First-principles data

According to SG4, tetragonal AuNbTa [#129] has an E$_f$ of -0.14 eV/atom.

At the vdW-DF3-opt1 level, rhombohedral ZnAuSrBa [#160] shows an E$_f$ of -0.47 eV/atom.

According to HSE06 hybrid DFT, orthorhombic Au$_3$Pd [#25] (remark: doubtful: it includes the strain energy of another functional's geometry) has an E$_f$ of -0.07 eV/atom. As measured, Au3Pd (alloy, Fm-3m) has a formation enthalpy of -32 kJ/mol (298 K, direct reaction calorimetry).

According to MS2, monoclinic ordered AlP$_{0.5}$As$_{0.5}$ [#11] (remark: doubtful: it includes the strain energy of another functional's geometry) has an E$_f$ of -0.40 eV/atom.

According to GGA-PBEsol, tetragonal Ga$_2$CuAsSe$_2$ [#119] has an E$_f$ of -0.40 eV/atom.

At the vdW-DF3-opt1 level, hexagonal InCu$_5$ [#189] shows an E$_f$ of 0.03 eV/atom.

According to r2SCAN meta-GGA, trigonal Zn$_2$Ni$_2$WTi [#164] has an E$_f$ of -0.14 eV/atom.

According to r2SCAN+rVV10, orthorhombic Ni$_2$La$_2$O$_3$N [#69] has an E$_f$ of -2.08 eV/atom.

According to HSE06 hybrid DFT, LiYTe2 [P3m1] has an E$_f$ of -1.52 eV/atom.

According to PET-OMat-S+D3(BJ) (machine-learned potential), Be2SnGeP4 [I-4] has an E$_f$ of -0.25 eV/atom.

At the SevenNet-0 (machine-learned potential) level, rhombohedral ordered Ba$_{0.8}$Sr$_{0.2}$Te [#166] shows an E$_f$ of -1.83 eV/atom.

At the r2SCAN meta-GGA level, monoclinic InCu$_2$Au$_2$ [#12] shows an E$_f$ of -0.08 eV/atom.

According to PET-OMAD-S (machine-learned potential), tetragonal Ga$_2$RhRu [#123] has an E$_f$ of -0.56 eV/atom.

According to r2SCAN meta-GGA, tetragonal CdMgRb$_2$As$_2$ [#115] has an E$_f$ of -0.69 eV/atom.

According to PET-OMat-S (machine-learned potential), trigonal Al$_3$CuNi$_2$ [#164] has an E$_f$ of -0.52 eV/atom.

According to DFT-LDA, hexagonal Rh$_3$Ta [#194] has an E$_f$ of -0.61 eV/atom.

According to HSE06 hybrid DFT, monoclinic SnZn$_3$Mg$_3$O$_8$ [#12] has an E$_f$ of -2.01 eV/atom.

According to r2SCAN meta-GGA, cubic Ir$_7$Os [#225] has an E$_f$ of 0.02 eV/atom.

At the r2SCAN meta-GGA level, hexagonal Zn$_3$PtMg$_3$Ge$_2$ [#189] shows an E$_f$ of -0.33 eV/atom.

At the MS-PBEl level, tetragonal RuCaO$_4$ [#88] (remark: doubtful: it includes the strain energy of another functional's geometry) shows an E$_f$ of -1.56 eV/atom.

According to r2SCAN+rVV10, orthorhombic GaInCu$_2$Se$_2$S$_2$ [#42] has an E$_f$ of -0.63 eV/atom.

At the r2SCAN meta-GGA level, rhombohedral BiLi$_2$Rb [#166] shows an E$_f$ of -0.62 eV/atom.

At the MACE-MPA-0 (machine-learned potential) level, monoclinic ZrSrP$_2$O$_8$ [#12] shows an E$_f$ of -2.99 eV/atom.

According to WC, tetragonal Ru$_2$VSi [#123] (remark: doubtful: it includes the strain energy of another functional's geometry) has an E$_f$ of -0.53 eV/atom.

According to DFT-LDA, trigonal Al$_3$BP$_3$Sb [#156] (remark: doubtful: it includes the strain energy of another functional's geometry) has an E$_f$ of -0.10 eV/atom.

According to MS-B86bl, rhombohedral NbHf$_2$Se$_6$ [#148] (remark: doubtful: it includes the strain energy of another functional's geometry) has an E$_f$ of -1.08 eV/atom.

According to vdW-DF3-opt2, monoclinic PdTlKCl$_3$Br [#6] has an E$_f$ of -1.20 eV/atom.

At the rev-vdW-DF2 level, monoclinic Pb$_2$HgBr$_4$ [#12] shows an E$_f$ of -0.98 eV/atom.

At the HSE06 hybrid DFT level, orthorhombic PtW [#51] shows an E$_f$ of -0.29 eV/atom.

At the PET-OMat-S+D3(BJ) (machine-learned potential) level, rhombohedral Al$_5$Ga$_2$As$_7$ [#160] shows an E$_f$ of -0.38 eV/atom.

According to AM05, tetragonal InZnSr$_4$ [#123] has an E$_f$ of -0.21 eV/atom.

At the PBEsol+D3(BJ) level, tetragonal AlLaLi$_2$O$_4$ [#121] (remark: doubtful: it includes the strain energy of another functional's geometry) shows an E$_f$ of -2.91 eV/atom.